Compound & Symmetry & Case & Functional & Remark & Mean atomic volume [A^3/atom] & measured \\
\hline
Ir$_3$Pt$_2$Al$_5$ & P4/mmm & biaxially strained by +1% in the (001) plane & OFR2 & - & 13.8 & - \\
Bi$_4$S$_2$SeTe$_3$ & Imm2 & - & r²SCAN & - & 31.1 & - \\
AgAuNiSn & P3m1 & - & AM05 & - & 16.9 & - \\
CsK$_2$InBr$_4$ & I4/mmm & 2 GPa & PBEsol & - & 34.6 & - \\
RhNi4 & I4/mmm & +2% biaxial strain in the (001) plane & SevenNet-l3i5 (machine-learned potential) & - & 11.8 & - \\
Rb$_2$NaNF$_6$ & Fm$\bar{3}$m & - & SevenNet-0 (machine-learned potential) & - & 14.7 & - \\
BaSrPbRuO$_6$ & F$\bar{4}$3m & - & OFR2 & not the ground state & 14.5 & - \\
MnPt$_7$ & Cmmm & biaxially strained by +1.5% in the (001) plane & PBEsol & - & 14.9 & - \\
C$_4$H$_9$NO$_4$Se & Pc & 3 GPa & HSE06+D3(BJ) & - & 8.6 & - \\
tungsten diselenide & P$\bar{6}$m2 & 2 GPa & r²SCAN+rVV10 & - & 20.5 & WSe2 (P63/mmc) at ambient pressure: volume 20.15 Å³/atom (diffraction) \\
NaFeAs2O6 & R3 & - & PET-OMat-S (machine-learned potential) & not the ground state & 12.9 & - \\
TaMoCo$_5$Cu & P4/mmm & - & PBEsol & - & 11.5 & - \\
Cd$_4$Te$_3$S & Pm$\bar{3}$m & - & optB88-vdW & - & 27.4 & - \\
InSc$_2$Ni & P4/mmm & - & BEEF-vdW & - & 19.5 & - \\
Sc$_2$OS$_2$ & P4/nmm & - & LDA & - & 16.2 & - \\
TaAu$_3$ & Pmmn & - & HSE06 & - & 17.2 & - \\
PbHg2Te3 & P-3m1 & at 3 GPa & SevenNet-l3i5 (machine-learned potential) & - & 29.3 & - \\
Mn$_4$GaGe$_3$ & R3 & - & MACE-MPA-0 (machine-learned potential) & - & 13.7 & - \\
K$_2$PdZn$_2$Cl$_8$ & C2/m & - & r²SCAN & doubtful: it relaxed to a cell whose proportions differ from the given one's by over 8% & 26.8 & - \\
V$_3$Sb & Cmcm & - & HISS+SOC & - & 15.0 & V3Sb (Pm-3n): volume 15.07 Å³/atom (diffraction) \\
Ga2B2P3Sb & R3m & - & PBEsol & - & 17.4 & - \\
Fe$_3$Zn$_2$Sn & P$\bar{3}$m1 & - & PBEsol & - & 13.1 & - \\
FePt6Cu & P4/mmm & - & PBEsol & - & 14.2 & - \\
AgZnAlSe$_3$ & Cm & ordered Cm structure with 71% unlike-atom pairs & HSE06 & - & 24.3 & - \\